Relaxed structures from a DFT study of Se on O's site in Ga2O3 (R-3c)

They can include metastable forms and reference structures, such as a clean host or a free molecule. Learned potentials proposed many of the starting structures, and made any amorphous part.

A periodic cell (Ga76O113Se, charge +3, atomic moments summing to 0.8 μB), relaxed in r2SCAN:
190
Lattice="7.4783 10.0743 4.4812 12.4638 -1.4392 -4.4812 -4.9855 11.5135 -4.4812" pbc="T T T"
O 8.351 11.441 -8.006
O 8.211 8.492 -7.879
O 5.609 10.185 -7.884
Ga 7.281 10.036 -7.189
Ga 7.502 7.184 -6.418
Ga 4.953 11.526 -6.422
Se 9.571 10.275 -6.26
Ga 10.588 12.352 -6.1
O 9.217 4.453 -5.588
O 6.505 5.771 -5.588
O 11.486 5.769 -5.586
O 4.232 7.063 -5.612
O 9.238 7.067 -5.584
O 1.746 8.768 -5.6
O 6.782 8.807 -5.618
O 11.791 8.753 -5.55
O 4.014 10.071 -5.604
O 6.782 11.329 -5.641
O 1.731 11.38 -5.586
O 4.23 13.076 -5.578
O 9.132 13.291 -5.591
O 11.496 14.256 -5.622
O 6.485 14.384 -5.591
O 9.211 15.759 -5.628
O 12.033 11.435 -5.537
Ga 7.479 4.326 -4.757
Ga 12.461 4.332 -4.784
Ga 0.019 8.628 -4.782
Ga 4.971 8.621 -4.791
Ga 2.489 12.944 -4.765
Ga 7.441 12.937 -4.768
Ga 9.962 17.292 -4.779
Ga 10.113 8.453 -4.615
Ga 12.677 13.02 -4.596
Ga -2.526 9.945 -4.298
Ga 12.385 1.468 -4.23
Ga 9.961 5.691 -4.169
Ga 4.994 5.764 -4.177
Ga 2.51 10.073 -4.192
Ga 4.984 14.393 -4.174
Ga 12.413 18.659 -4.233
Ga 7.356 10.047 -4.097
Ga 12.551 10.083 -4.097
Ga 9.945 14.433 -4.137
O 8.306 11.575 -3.5
O 13.15 3.019 -3.39
O 5.964 4.327 -3.352
O 3.257 5.624 -3.367
O 8.233 5.631 -3.355
O 13.224 5.62 -3.36
O 0.765 7.329 -3.36
O 5.761 7.348 -3.387
O -1.506 8.625 -3.357
O 3.477 8.629 -3.37
O 8.491 8.663 -3.419
O 0.769 9.939 -3.354
O 5.678 9.95 -3.354
O 10.762 9.94 -3.386
O 3.242 11.647 -3.351
O 5.983 12.928 -3.369
O 10.957 12.935 -3.411
O -1.773 14.338 -3.392
O 3.248 14.258 -3.352
O 5.741 15.956 -3.354
O 10.749 15.958 -3.374
O 8.46 17.257 -3.357
O 13.444 17.283 -3.354
O 10.705 18.569 -3.367
O 8.434 0.008 -3.348
O 10.703 1.288 -3.341
O 8.229 3.014 -3.336
O 10.945 4.301 -3.342
O 10.74 7.256 -3.289
O 13.468 8.618 -3.332
O 13.269 11.655 -3.266
O 0.964 12.953 -3.347
O 8.217 14.249 -3.333
O 13.296 14.287 -3.299
O 15.74 15.99 -3.344
O -1.804 11.466 -3.203
Ga 14.836 3.084 -2.631
Ga 2.507 7.192 -2.55
Ga 4.979 2.896 -2.539
Ga 9.957 2.869 -2.517
Ga -2.466 7.19 -2.521
Ga 7.489 7.197 -2.538
Ga 12.499 7.175 -2.493
Ga 0.16 11.478 -2.456
Ga 4.968 11.528 -2.507
Ga 9.986 11.513 -2.529
Ga 15.007 11.512 -2.481
Ga 2.508 15.835 -2.527
Ga 7.471 15.834 -2.521
Ga 12.474 15.845 -2.517
Ga 9.959 20.147 -2.539
Ga 2.491 4.332 -1.962
Ga 0.03 8.608 -1.958
Ga 0.006 17.23 -1.967
Ga 4.998 17.262 -1.954
Ga 4.976 0.003 -1.922
Ga 7.475 4.312 -1.935
Ga 12.413 4.333 -1.922
Ga 4.983 8.628 -1.944
Ga 9.987 8.638 -1.866
Ga 14.952 8.643 -1.937
Ga 12.486 12.943 -1.851
Ga 2.534 12.974 -1.931
Ga 7.473 12.979 -1.929
Ga 17.452 12.96 -1.941
Ga 9.965 17.27 -1.948
O 6.738 8.509 -1.154
O 4.192 18.817 -1.155
O 1.484 2.908 -1.131
O 6.482 2.865 -1.115
O -0.766 4.198 -1.126
O 4.224 4.183 -1.123
O 9.209 4.183 -1.108
O 16.689 5.843 -1.133
O 1.738 5.89 -1.12
O 6.726 5.888 -1.128
O 11.702 5.892 -1.096
O 4.011 7.191 -1.136
O 8.986 7.199 -1.125
O 13.97 7.21 -1.106
O 1.757 8.51 -1.125
O 11.718 8.511 -1.108
O 16.678 8.479 -1.139
O 4.259 10.204 -1.111
O 9.215 10.21 -1.136
O 14.207 10.205 -1.087
O 1.595 11.504 -1.085
O 6.528 11.511 -1.15
O 11.482 11.502 -1.114
O 16.472 11.527 -1.101
O 4.259 12.826 -1.112
O 9.22 12.814 -1.148
O 14.215 12.826 -1.068
O 1.829 14.542 -1.087
O 6.726 14.531 -1.11
O 11.708 14.519 -1.124
O 4.033 15.844 -1.103
O 8.998 15.832 -1.122
O 1.723 17.121 -1.108
O 6.729 17.146 -1.119
O 6.489 20.144 -1.097
O 4.18 1.532 -1.037
Ga 2.409 1.471 -0.333
Ga 9.961 5.75 -0.287
Ga 4.995 5.762 -0.318
Ga 2.542 10.059 -0.278
Ga 7.475 10.073 -0.298
Ga 12.474 10.068 -0.266
Ga 17.403 10.058 -0.318
Ga 5.006 14.395 -0.279
Ga 9.968 14.393 -0.3
Ga 2.448 18.696 -0.313
Ga 4.999 2.886 0.262
Ga 2.484 7.228 0.264
Ga 7.476 7.189 0.291
Ga 12.466 7.19 0.322
Ga 4.994 11.514 0.31
Ga 9.972 11.514 0.299
Ga 14.939 11.523 0.335
Ga 7.485 15.837 0.297
Ga 2.583 15.861 0.319
O 5.744 4.438 1.125
O 3.488 5.794 1.1
O 8.459 5.754 1.118
O 5.745 7.055 1.11
O 10.723 7.066 1.122
O 3.254 8.761 1.113
O 8.231 8.767 1.102
O 13.203 8.763 1.144
O 5.973 10.066 1.106
O 10.948 10.08 1.127
O 3.265 11.386 1.142
O 8.239 11.383 1.121
O 5.749 13.081 1.117
O 10.724 13.077 1.124
O 3.5 14.396 1.148
O 8.466 14.392 1.108
O 5.757 15.703 1.134
O 13.195 11.388 1.155
Ga 4.987 8.621 1.923
Ga 9.965 8.639 1.902
Ga 7.477 12.958 1.92
Ga 7.469 10.071 2.519
O 6.687 11.637 3.342
O 6.485 8.634 3.351
O 9.221 9.925 3.36

A periodic cell (Ga76O113Se, charge +6), relaxed in r2SCAN with forces of up to 0.12 eV/Å left:
190
Lattice="7.4783 10.0743 4.4812 12.4638 -1.4392 -4.4812 -4.9855 11.5135 -4.4812" pbc="T T T"
Ga 7.461 10.082 -8.402
O 5.683 10.171 -7.856
O 8.309 8.542 -7.782
O 8.466 11.557 -7.824
Ga 10.101 11.696 -6.598
Ga 7.501 7.157 -6.493
Ga 4.919 11.481 -6.501
O 9.201 4.455 -5.607
O 6.504 5.785 -5.604
O 11.462 5.762 -5.585
O 4.24 7.087 -5.603
O 9.199 7.115 -5.603
O 1.732 8.769 -5.607
O 6.686 8.833 -5.629
O 11.707 8.752 -5.609
O 4.011 10.076 -5.597
O 1.734 11.389 -5.606
O 6.738 11.377 -5.597
O 11.673 11.384 -5.597
O 4.257 13.045 -5.584
O 9.197 13.029 -5.609
O 6.497 14.382 -5.598
O 11.475 14.383 -5.624
O 9.21 15.677 -5.597
Se 7.805 10.082 -5.258
Ga 7.452 4.314 -4.784
Ga 12.473 4.325 -4.791
Ga 0.003 8.633 -4.796
Ga 2.496 12.955 -4.778
Ga 12.473 12.956 -4.777
Ga 9.964 17.257 -4.784
Ga 4.903 8.649 -4.708
Ga 7.49 13.04 -4.737
Ga 10.153 8.415 -4.646
Ga 12.445 1.517 -4.16
Ga 9.97 5.645 -4.179
Ga 4.974 5.767 -4.196
Ga -2.424 10.052 -4.154
Ga 2.449 10.092 -4.199
Ga 12.485 10.074 -4.192
Ga 4.987 14.386 -4.182
Ga 10.008 14.405 -4.196
Ga 12.394 18.658 -4.167
O 8.305 11.331 -3.689
O 8.332 8.669 -3.565
O 8.428 -0.018 -3.379
O 8.225 2.995 -3.36
O 13.238 3.03 -3.362
O 5.972 4.342 -3.364
O 10.959 4.257 -3.365
O 3.242 5.645 -3.379
O 8.241 5.604 -3.372
O 13.218 5.61 -3.369
O 0.748 7.33 -3.372
O 5.721 7.36 -3.372
O -1.501 8.61 -3.357
O 13.412 8.62 -3.361
O 10.699 9.869 -3.41
O 0.723 9.952 -3.376
O 13.19 11.644 -3.355
O 3.202 11.652 -3.357
O 10.946 12.944 -3.377
O 0.961 12.975 -3.361
O 3.262 14.246 -3.352
O 13.22 14.262 -3.367
O -1.733 14.351 -3.436
O 5.757 15.941 -3.361
O 10.746 15.969 -3.377
O 15.733 15.967 -3.376
O 8.467 17.258 -3.375
O 10.691 18.574 -3.362
O 10.723 1.272 -3.335
O 10.697 7.239 -3.277
O 3.441 8.662 -3.343
O 5.689 9.99 -3.347
O -1.766 11.674 -3.307
O 6.027 12.932 -3.346
O 8.263 14.196 -3.333
O 13.477 17.286 -3.346
Ga 14.969 2.969 -2.553
Ga 7.442 7.107 -2.58
Ga 7.41 10.041 -2.564
Ga 10.051 11.492 -2.576
Ga 4.904 11.564 -2.561
Ga 9.95 2.845 -2.524
Ga 4.993 2.905 -2.549
Ga -2.473 7.172 -2.54
Ga 2.468 7.191 -2.55
Ga 12.509 7.156 -2.513
Ga 0.012 11.522 -2.544
Ga 14.926 11.522 -2.52
Ga 2.505 15.818 -2.534
Ga 12.472 15.832 -2.537
Ga 7.487 15.861 -2.546
Ga 9.931 20.137 -2.536
Ga 2.512 4.348 -1.965
Ga 12.447 4.311 -1.955
Ga 0.009 8.622 -1.973
Ga 0.017 17.263 -1.956
Ga 4.992 0.017 -1.942
Ga 7.482 4.301 -1.946
Ga 4.888 8.648 -1.924
Ga 10.053 8.563 -1.851
Ga 14.929 8.643 -1.945
Ga 17.433 12.949 -1.938
Ga 2.477 12.963 -1.944
Ga 12.46 12.959 -1.95
Ga 7.456 13.081 -1.858
Ga 4.991 17.25 -1.947
Ga 9.978 17.266 -1.949
O 6.742 8.663 -1.259
O 9.052 10.114 -1.322
O 6.689 11.413 -1.299
O 1.487 2.905 -1.158
O 16.688 8.48 -1.154
O 9.209 12.759 -1.178
O 8.983 15.819 -1.153
O 4.226 1.577 -1.141
O 6.501 2.88 -1.124
O -0.763 4.155 -1.122
O 4.242 4.202 -1.14
O 9.212 4.173 -1.122
O 1.731 5.889 -1.136
O 6.722 5.929 -1.129
O 11.708 5.878 -1.123
O 16.726 5.894 -1.122
O 3.997 7.201 -1.121
O 8.945 7.201 -1.148
O 13.979 7.185 -1.12
O 1.73 8.507 -1.135
O 11.737 8.502 -1.101
O 4.234 10.244 -1.083
O 14.192 10.207 -1.109
O 1.491 11.521 -1.121
O 11.436 11.469 -1.139
O 16.465 11.514 -1.127
O 4.271 12.806 -1.117
O 14.182 12.819 -1.119
O 1.74 14.52 -1.117
O 11.707 14.523 -1.135
O 6.691 14.565 -1.095
O 3.997 15.835 -1.112
O 1.739 17.138 -1.132
O 6.723 17.151 -1.13
O 4.249 18.855 -1.135
O 6.464 20.184 -1.11
Ga 2.514 1.511 -0.379
Ga 9.982 5.725 -0.298
Ga 4.977 5.769 -0.304
Ga 2.457 10.07 -0.295
Ga 12.478 10.07 -0.273
Ga 17.373 10.064 -0.322
Ga 4.962 14.408 -0.271
Ga 9.978 14.41 -0.32
Ga 2.528 18.648 -0.326
Ga 7.484 10.08 -0.084
Ga 5.028 2.913 0.27
Ga 7.505 7.131 0.308
Ga 2.478 7.208 0.273
Ga 12.473 7.179 0.306
Ga 4.881 11.52 0.342
Ga 14.929 11.52 0.301
Ga 10.02 11.574 0.309
Ga 2.491 15.813 0.298
Ga 7.476 15.849 0.29
O 5.76 4.486 1.106
O 8.483 5.735 1.115
O 3.503 5.807 1.117
O 10.723 7.047 1.095
O 5.78 7.142 1.113
O 8.241 8.746 1.125
O 3.218 8.777 1.101
O 13.179 8.769 1.137
O 5.951 10.09 1.134
O 10.869 10.069 1.104
O 3.189 11.388 1.134
O 8.26 11.399 1.126
O 13.183 11.386 1.113
O 5.779 13.011 1.113
O 10.735 13.116 1.097
O 3.482 14.375 1.124
O 8.472 14.397 1.07
O 5.748 15.671 1.139
Ga 4.911 8.63 1.932
Ga 10.005 8.584 1.948
Ga 7.503 13.017 1.934
Ga 7.478 10.072 2.443
O 6.616 8.723 3.515
O 9.1 9.992 3.495
O 6.755 11.51 3.516

A periodic cell (Ga76O113Se, charge +5, atomic moments summing to 0.8 μB), relaxed in r2SCAN:
190
Lattice="7.4783 10.0743 4.4812 12.4638 -1.4392 -4.4812 -4.9855 11.5135 -4.4812" pbc="T T T"
Ga 7.472 10.083 -8.428
O 5.694 10.171 -7.862
O 8.294 8.516 -7.822
O 8.463 11.569 -7.842
Ga 10.091 11.691 -6.594
Ga 7.502 7.127 -6.516
Ga 4.896 11.498 -6.513
O 6.63 8.742 -5.676
O 9.207 4.456 -5.61
O 6.508 5.774 -5.606
O 11.461 5.76 -5.59
O 4.24 7.083 -5.603
O 9.185 7.127 -5.598
O 1.731 8.771 -5.603
O 11.683 8.754 -5.598
O 4.011 10.076 -5.6
O 1.729 11.386 -5.61
O 6.674 11.44 -5.612
O 11.675 11.392 -5.606
O 9.195 13.017 -5.597
O 4.237 13.053 -5.599
O 6.501 14.372 -5.597
O 11.475 14.385 -5.623
O 9.216 15.679 -5.601
Se 7.686 10.068 -5.44
Ga 7.462 4.311 -4.779
Ga 12.473 4.329 -4.786
Ga 0.002 8.626 -4.79
Ga 2.491 12.951 -4.778
Ga 12.472 12.959 -4.771
Ga 9.961 17.26 -4.78
Ga 4.893 8.641 -4.701
Ga 7.5 13.035 -4.697
Ga 10.115 8.433 -4.615
Ga 12.439 1.523 -4.166
Ga 9.973 5.654 -4.175
Ga 4.985 5.766 -4.192
Ga -2.425 10.046 -4.164
Ga 2.448 10.093 -4.195
Ga 12.465 10.077 -4.188
Ga 4.981 14.384 -4.183
Ga 10.007 14.411 -4.189
Ga 12.4 18.656 -4.17
O 8.422 -0.025 -3.386
O 10.709 1.281 -3.361
O 8.225 2.99 -3.363
O 13.238 3.028 -3.357
O 5.976 4.336 -3.362
O 10.962 4.26 -3.363
O 3.254 5.647 -3.366
O 8.244 5.591 -3.365
O 13.218 5.611 -3.364
O 0.749 7.333 -3.365
O 5.731 7.353 -3.367
O -1.503 8.61 -3.355
O 8.455 8.572 -3.359
O 13.412 8.627 -3.359
O 10.678 9.912 -3.424
O 0.721 9.954 -3.369
O 3.208 11.648 -3.359
O 8.299 11.623 -3.378
O 13.196 11.642 -3.358
O 0.959 12.968 -3.362
O 5.995 12.95 -3.352
O 10.972 12.973 -3.368
O 3.251 14.243 -3.356
O -1.735 14.348 -3.43
O 13.235 14.263 -3.365
O 5.752 15.94 -3.356
O 10.748 15.975 -3.375
O 15.746 15.955 -3.381
O 8.468 17.263 -3.366
O 13.472 17.262 -3.375
O 10.695 18.576 -3.36
O 10.724 7.227 -3.288
O 3.444 8.664 -3.341
O 5.707 9.983 -3.348
O -1.778 11.668 -3.303
O 8.27 14.259 -3.341
Ga 7.472 10.063 -2.685
Ga 14.97 2.967 -2.55
Ga 7.456 7.104 -2.555
Ga 10.045 11.54 -2.556
Ga 4.919 11.563 -2.555
Ga 9.952 2.849 -2.525
Ga 4.995 2.9 -2.546
Ga -2.463 7.163 -2.54
Ga 2.472 7.195 -2.543
Ga 12.501 7.162 -2.511
Ga 0.004 11.521 -2.536
Ga 14.934 11.514 -2.531
Ga 2.501 15.811 -2.532
Ga 7.487 15.849 -2.536
Ga 12.471 15.826 -2.537
Ga 9.925 20.133 -2.535
Ga 4.984 0.015 -1.952
Ga 2.512 4.347 -1.955
Ga 0.003 8.631 -1.962
Ga 0.018 17.264 -1.954
Ga 7.484 4.297 -1.944
Ga 12.449 4.305 -1.946
Ga 4.914 8.649 -1.916
Ga 9.991 8.554 -1.865
Ga 14.931 8.642 -1.948
Ga 17.433 12.943 -1.949
Ga 2.475 12.956 -1.944
Ga 7.512 13.016 -1.904
Ga 12.472 12.964 -1.944
Ga 4.992 17.244 -1.944
Ga 9.977 17.267 -1.947
O 6.751 8.657 -1.258
O 9.078 10.142 -1.255
O 6.624 11.42 -1.252
O 1.485 2.907 -1.153
O 16.687 8.478 -1.152
O 4.226 1.572 -1.13
O 6.497 2.876 -1.124
O -0.765 4.16 -1.122
O 4.242 4.2 -1.129
O 9.214 4.166 -1.119
O 1.736 5.893 -1.125
O 6.721 5.917 -1.123
O 11.715 5.871 -1.113
O 16.721 5.894 -1.125
O 4.001 7.206 -1.117
O 8.963 7.164 -1.088
O 13.975 7.191 -1.118
O 1.726 8.51 -1.129
O 11.706 8.502 -1.114
O 4.22 10.236 -1.094
O 14.188 10.205 -1.116
O 1.484 11.521 -1.121
O 11.451 11.482 -1.137
O 16.461 11.51 -1.132
O 4.257 12.809 -1.121
O 9.239 12.808 -1.105
O 14.192 12.818 -1.12
O 1.737 14.517 -1.118
O 6.724 14.526 -1.107
O 11.719 14.528 -1.125
O 4.004 15.822 -1.109
O 8.992 15.834 -1.132
O 1.741 17.13 -1.134
O 6.722 17.14 -1.121
O 4.25 18.85 -1.138
O 6.465 20.18 -1.108
Ga 2.51 1.512 -0.376
Ga 9.99 5.715 -0.286
Ga 4.978 5.77 -0.302
Ga 2.457 10.075 -0.294
Ga 12.465 10.063 -0.291
Ga 17.377 10.064 -0.33
Ga 4.99 14.396 -0.291
Ga 9.986 14.421 -0.299
Ga 2.525 18.648 -0.337
Ga 7.475 10.076 -0.126
Ga 5.025 2.911 0.274
Ga 7.511 7.132 0.313
Ga 2.477 7.208 0.279
Ga 12.47 7.177 0.302
Ga 4.912 11.517 0.307
Ga 14.925 11.517 0.295
Ga 10.006 11.571 0.305
Ga 2.504 15.802 0.297
Ga 7.486 15.842 0.288
O 5.758 4.481 1.109
O 8.477 5.728 1.134
O 3.503 5.806 1.118
O 10.735 7.042 1.113
O 5.781 7.134 1.117
O 8.24 8.748 1.127
O 3.217 8.774 1.106
O 13.177 8.767 1.129
O 5.947 10.08 1.128
O 10.874 10.075 1.118
O 3.209 11.384 1.125
O 8.247 11.397 1.129
O 13.183 11.382 1.11
O 5.775 13.017 1.12
O 10.74 13.108 1.122
O 3.488 14.368 1.12
O 8.477 14.413 1.103
O 5.755 15.666 1.13
Ga 4.916 8.632 1.933
Ga 10.003 8.581 1.939
Ga 7.506 13.015 1.931
Ga 7.475 10.073 2.412
O 6.608 8.721 3.496
O 9.089 9.993 3.497
O 6.752 11.509 3.502

A periodic cell (Ga32O47Se, charge +6), relaxed in HSE06 with forces of up to 0.26 eV/Å left:
80
Lattice="-4.9855 -8.6352 0 -9.971 0 0 -4.9855 -2.8784 -8.9624" pbc="T T T"
Ga -9.964 -5.732 -8.925
Ga -7.518 -4.29 -8.662
Ga -14.919 -8.598 -8.65
Ga -9.947 -8.56 -8.647
Ga -12.45 -4.344 -8.604
Ga -4.985 -2.838 -8.498
O -13.976 -10.08 -7.881
O -8.953 -10.031 -7.887
O -16.695 -8.656 -7.927
O -11.671 -8.744 -7.876
O -6.492 -5.691 -7.881
O -6.749 -2.717 -7.929
O -9.199 -7.051 -7.772
O -14.166 -7.022 -7.848
O -11.476 -5.727 -7.761
O -14.179 -4.382 -7.823
O -9.182 -4.424 -7.78
O -11.72 -2.74 -7.844
Ga -12.441 -7.215 -7.01
Ga -7.439 -7.098 -7.009
Ga -9.977 -2.859 -7.013
Ga -17.333 -9.878 -6.631
Ga -12.488 -10.109 -6.526
Ga -14.905 -5.748 -6.494
Ga -9.945 -5.755 -6.259
O -15.744 -10.202 -5.655
O -10.698 -10.215 -5.591
O -13.172 -8.524 -5.637
O -8.24 -8.549 -5.613
O -15.922 -7.148 -5.644
O -13.22 -5.833 -5.592
O -10.73 -4.178 -5.558
O -5.761 -4.1 -5.6
O -8.439 -2.866 -5.6
O -10.955 -7.197 -5.542
O -8.197 -5.875 -5.545
Se -4.668 -2.858 -5.21
Ga -14.944 -8.625 -4.937
Ga -9.937 -8.57 -4.729
Ga -7.52 -4.281 -4.685
Ga -12.305 -4.52 -4.615
Ga -12.446 -7.29 -4.181
Ga -7.448 -7.174 -4.191
Ga -9.97 -2.87 -4.204
O -4.207 -1.633 -3.664
O -4.132 -4.224 -3.563
O -6.506 -8.655 -3.436
O -14.195 -7.332 -3.429
O -11.725 -3.042 -3.366
O -9.225 -1.302 -3.423
O -11.448 -8.685 -3.297
O -9.193 -7.395 -3.334
O -11.723 -5.697 -3.272
O -6.705 -5.628 -3.314
O -8.995 -4.306 -3.343
O -6.732 -2.995 -3.306
Ga -4.961 -5.807 -2.608
Ga -7.557 -1.445 -2.556
Ga -2.457 -1.426 -2.605
Ga -9.929 -5.767 -2.538
Ga -5.039 -2.907 -2.472
Ga -14.972 -8.638 -2.198
Ga -7.531 -4.319 -1.902
Ga -10.013 -8.528 -1.849
Ga -12.357 -4.33 -1.839
O -3.385 -2.797 -1.258
O -8.244 -8.839 -1.216
O -13.498 -5.703 -1.192
O -5.699 -4.311 -1.191
O -5.812 -1.528 -1.216
O -13.32 -8.734 -1.05
O -10.739 -7.016 -1.098
O -8.46 -5.767 -1.129
O -10.663 -4.426 -1.12
O -8.192 -2.693 -1.094
O -10.884 -1.358 -1.057
O -5.688 -7.175 -1.048
Ga -7.511 -7.198 -0.357
Ga -12.468 -7.134 -0.388
Ga -9.936 -2.885 -0.315

A periodic cell (Ga32O47Se, charge +5, net moment 1 μB), relaxed in HSE06 with forces of up to 0.12 eV/Å left:
80
Lattice="-4.9855 -8.6352 0 -9.971 0 0 -4.9855 -2.8784 -8.9624" pbc="T T T"
Ga -14.924 -8.614 -8.669
Ga -7.529 -4.288 -8.65
Ga -9.929 -8.571 -8.636
Ga -12.426 -4.36 -8.642
Ga -4.971 -2.855 -8.511
O -13.982 -10.079 -7.866
O -8.958 -10.047 -7.867
O -16.686 -8.675 -7.914
O -11.677 -8.739 -7.899
O -14.168 -7.038 -7.868
O -6.498 -5.714 -7.913
O -14.172 -4.419 -7.867
O -6.727 -2.725 -7.904
O -9.204 -7.051 -7.772
O -11.473 -5.743 -7.772
O -9.202 -4.433 -7.774
O -11.731 -2.749 -7.833
Ga -12.439 -7.215 -7.019
Ga -7.448 -7.107 -7.02
Ga -9.988 -2.868 -7.01
Ga -17.347 -9.893 -6.62
Ga -12.522 -10.092 -6.53
Ga -14.908 -5.776 -6.532
Ga -9.962 -5.757 -6.275
O -15.746 -10.2 -5.654
O -13.194 -8.505 -5.65
O -15.931 -7.153 -5.656
O -5.839 -4.189 -5.689
O -10.77 -10.142 -5.62
O -8.242 -8.559 -5.605
O -8.207 -5.879 -5.558
O -13.234 -5.816 -5.598
O -10.75 -4.182 -5.552
O -8.451 -2.867 -5.601
O -10.955 -7.209 -5.55
Se -4.809 -2.876 -5.414
Ga -14.954 -8.619 -4.929
Ga -9.923 -8.573 -4.687
Ga -7.543 -4.292 -4.685
Ga -12.334 -4.505 -4.589
Ga -12.444 -7.278 -4.186
Ga -7.446 -7.161 -4.19
Ga -9.986 -2.865 -4.198
O -6.482 -8.627 -3.432
O -14.188 -7.328 -3.426
O -11.733 -3 -3.377
O -9.209 -1.303 -3.428
O -11.476 -8.668 -3.307
O -9.178 -7.332 -3.343
O -11.7 -5.709 -3.286
O -6.69 -5.623 -3.318
O -8.995 -4.295 -3.344
O -3.983 -4.335 -3.346
O -6.711 -3.001 -3.321
O -4.198 -1.329 -3.349
Ga -4.946 -5.814 -2.563
Ga -4.968 -2.887 -2.612
Ga -7.532 -1.451 -2.561
Ga -2.449 -1.379 -2.568
Ga -9.934 -5.762 -2.532
Ga -14.947 -8.636 -2.202
Ga -9.95 -8.593 -1.901
Ga -12.423 -4.342 -1.861
Ga -7.502 -4.32 -1.908
O -5.681 -4.313 -1.203
O -3.368 -2.775 -1.206
O -5.867 -1.523 -1.18
O -8.207 -8.793 -1.134
O -10.703 -7.063 -1.105
O -8.453 -5.75 -1.124
O -13.475 -5.748 -1.121
O -10.698 -4.441 -1.141
O -8.203 -2.712 -1.12
O -10.869 -1.351 -1.072
O -13.322 -8.74 -1.045
O -5.679 -7.176 -1.045
Ga -12.428 -7.162 -0.383
Ga -7.499 -7.181 -0.344
Ga -9.948 -2.902 -0.35
Ga -4.978 -2.864 -0.014

A periodic cell (Ga32O47Se, charge +4), relaxed in HSE06 with forces of up to 0.16 eV/Å left:
80
Lattice="-4.9855 -8.6352 0 -9.971 0 0 -4.9855 -2.8784 -8.9624" pbc="T T T"
Ga -14.92 -8.616 -8.66
Ga -7.527 -4.292 -8.655
Ga -9.944 -8.527 -8.645
Ga -12.406 -4.356 -8.65
Ga -4.931 -2.822 -8.372
O -8.942 -9.977 -7.882
O -16.668 -8.662 -7.886
O -11.687 -8.738 -7.897
O -14.173 -7.046 -7.855
O -6.5 -5.722 -7.925
O -14.182 -4.462 -7.93
O -6.712 -2.733 -7.893
O -13.972 -10.071 -7.838
O -9.195 -7.018 -7.799
O -11.464 -5.759 -7.798
O -9.216 -4.426 -7.811
O -11.753 -2.734 -7.793
Ga -12.443 -7.205 -7.02
Ga -7.45 -7.097 -7.025
Ga -9.982 -2.87 -7.008
Ga -17.342 -9.887 -6.602
Ga -12.504 -10.08 -6.5
Ga -14.927 -5.77 -6.529
Ga -9.964 -5.764 -6.34
O -5.861 -4.239 -5.69
O -15.73 -10.191 -5.643
O -10.803 -10.095 -5.587
O -8.256 -8.58 -5.583
O -13.2 -8.488 -5.631
O -15.941 -7.158 -5.643
O -10.962 -7.202 -5.567
O -8.213 -5.89 -5.579
O -13.244 -5.788 -5.615
O -10.732 -4.19 -5.576
O -8.445 -2.869 -5.601
Se -4.78 -2.873 -5.526
Ga -14.959 -8.612 -4.903
Ga -9.945 -8.571 -4.683
Ga -7.534 -4.307 -4.703
Ga -12.309 -4.515 -4.597
Ga -12.447 -7.285 -4.175
Ga -7.454 -7.17 -4.184
Ga -9.977 -2.863 -4.202
O -6.482 -8.63 -3.419
O -14.191 -7.342 -3.407
O -8.99 -4.299 -3.362
O -11.753 -2.995 -3.434
O -9.199 -1.312 -3.405
O -11.488 -8.657 -3.286
O -9.181 -7.317 -3.349
O -11.676 -5.73 -3.305
O -6.693 -5.636 -3.312
O -3.917 -4.434 -3.277
O -6.73 -3.016 -3.287
O -4.203 -1.236 -3.244
Ga -4.912 -2.918 -3.023
Ga -9.929 -5.759 -2.539
Ga -4.967 -5.849 -2.517
Ga -7.518 -1.446 -2.523
Ga -2.43 -1.393 -2.53
Ga -14.952 -8.657 -2.161
Ga -9.947 -8.606 -1.866
Ga -7.482 -4.323 -1.897
Ga -12.45 -4.35 -1.836
O -10.707 -4.441 -1.156
O -5.687 -4.374 -1.173
O -3.34 -2.757 -1.209
O -8.206 -8.764 -1.093
O -10.7 -7.061 -1.083
O -13.459 -5.761 -1.097
O -8.457 -5.748 -1.12
O -8.213 -2.736 -1.128
O -10.912 -1.397 -1.126
O -5.957 -1.447 -1.1
O -13.337 -8.734 -1.022
O -5.683 -7.18 -1.046
Ga -12.43 -7.165 -0.376
Ga -9.952 -2.897 -0.364
Ga -7.489 -7.171 -0.328
Ga -4.985 -2.847 -0.139
